Q: What does PBE+D3(BJ) give for SiC (P3m1) (-1.5% (0001) biaxial strain)?
A: The volume is 10 Å³/atom.
In experiments on unstrained SiC (24-layer polytype, R3m), the volume is 10.37 Å³/atom (diffraction).

Task: estimate the GGA-PBEsol result for Ca3PCl3 (Pm-3m) (+1.5% biaxial strain in the (001) plane).
Answer: volume 26 Å³/atom
In the lab, unstrained Ca3PCl3 (Pm-3m) shows a volume of 26.22 Å³/atom (diffraction).

Q: What does PW91 give for Zr4CN3 (P4/mmm)?
A: The density of states within about 0.2 eV of the Fermi level is 0.324 states/eV per atom.

Task: estimate the DFT-LDA result for B2 RhAl (Pm-3m) (-1.5% uniaxial strain along [111]).
Answer: computed band gap 0.0 eV